Q: What does DFT-PBEsol give for HfSTe (space group F-43m)?
A: The mass per unit volume is 7.021 g cm⁻³, the mean NN distance is 2.641 Å, the lattice parameter a is 10.86 Å and the average Hf-site bond length (3 nearest neighbors) is 2.527 Å.

Task: estimate the DFT-PBEsol result for intermetallic Pd₂Ag₃ (space group P3̄m1).
Answer: mass per unit volume 10.01 g cm⁻³, mean NN distance 2.649 Å, lattice parameter a 4.377 Å, unit-cell parameter c 5.365 Å and avg. 1NN shell distance (Ag site) 2.857 Å

Measurements on InP (F-43m) find a density of 4.78 g/cm³ (single crystal, 298 K) and a = 5.85 Å (diffraction).
Q: What does DFT-PBEsol give for ZB InP?
A: The mass per unit volume is 4.778 g cm⁻³, the mean NN distance is 2.544 Å, the lattice parameter a is 5.874 Å and the average In-site bond length (4 nearest neighbors) is 2.544 Å.

Task: estimate the DFT-PBEsol result for Ru₂GeTa (space group P4/mmm).
Answer: mass per unit volume 13.02 g cm⁻³